Ag₃Rb₂KO₆ (space group C2/m), C2/m order with 67% unlike pairs by MACE-MPA-0 (machine-learned potential) -> average volume per atom 18.0 Å^3/atom
Au₂C₂N₂TeSe (space group P3m1) by DFT-r2SCAN -> average volume per atom 26.4 Å^3/atom
ScCuF6 (space group R-3m) by DFT-PBEsol -> average volume per atom 10.2 Å^3/atom
GaNi₃ (space group I4/mmm), +1.5% uniaxial strain along [110] by DFT-HSE06 -> average volume per atom 11.1 Å^3/atom
ScNiTlF₆ (space group P312) by CHGNet 0.3.0 (machine-learned potential) -> average volume per atom 17.7 Å^3/atom
HgBr₂ (space group Cmc2₁), at 1.5 GPa by SevenNet-l3i5+D3(BJ) (machine-learned potential) -> average volume per atom 28.5 Å^3/atom; vs measured: HgBr2 (Cmc21) at ambient pressure: volume 32.73 Å³/atom (diffraction)
NbTa2Pt2Al4 (space group C222), at 4 GPa by DFT-r2SCAN -> average volume per atom 15.9 Å^3/atom
V3Cr3Sb2 (space group R32), at 10 GPa by MS-PBEl -> average volume per atom 13.4 Å^3/atom
GaInLa₂C₂O₂ (space group P3m1) by DFT-r2SCAN -> average volume per atom 16.7 Å^3/atom
TiLi₂Br₆ (space group P-31m) by vdW-DF-C09 -> average volume per atom 23.7 Å^3/atom
eta-Sn₄Au (space group Ccce) by SevenNet-l3i5 (machine-learned potential) -> average volume per atom 26.3 Å^3/atom; vs measured: Sn4Au (Aea2): volume 24.84 Å³/atom (diffraction)
YAsO4 (space group I41/amd) by DFT-HSE06 -> average volume per atom 10.7 Å^3/atom; vs measured: volume 12.40 Å³/atom (diffraction)